First-principles data

PON in Cc | r²SCAN | formation energy: -1.25 eV per atom; vs measured: PON (alloy, I-42d): formation enthalpy = -371.7 kJ/mol (298 K, high-temperature solution calorimetry in sodium molybdate melt)
ordered YGa0.5Al2.5 in Amm2 | r²SCAN | volume: 19.5 Å³ per atom
RhGa2ScO6 in P-3m1 | G₀W₀@r2SCAN (with r2SCAN's spin-orbit coupling added) | computed least direct gap by G0W0 with spin-orbit coupling: 3.20 eV | computed excess of the least direct gap over the band gap by G0W0 with spin-orbit coupling: 0.09 eV
SnGaIn6O12 in R-3 | r²SCAN | density: 6.90 g/cm³ | energy above competing phases: 65 meV/atom | cohesive energy: 4.52 eV/atom | states at Fermi level: 0.05 per eV per atom
TaWSi4 in P4/mmm, (101) surface | r²SCAN | work function: 5.04 eV
V3Mg2Ca2NaO12 in I4_1/acd | r²SCAN | lattice thermal conductivity in its best direction at 300 K by the Boltzmann equation in r2SCAN: 3.36 W/(m K)
V2MnK2O7 in C2/c | r2SCAN+rVV10 | magnetic moment: 0.00 μB per atom
Na5Sr6Mg7 in P-3m1 | r²SCAN | bulk modulus: 18 GPa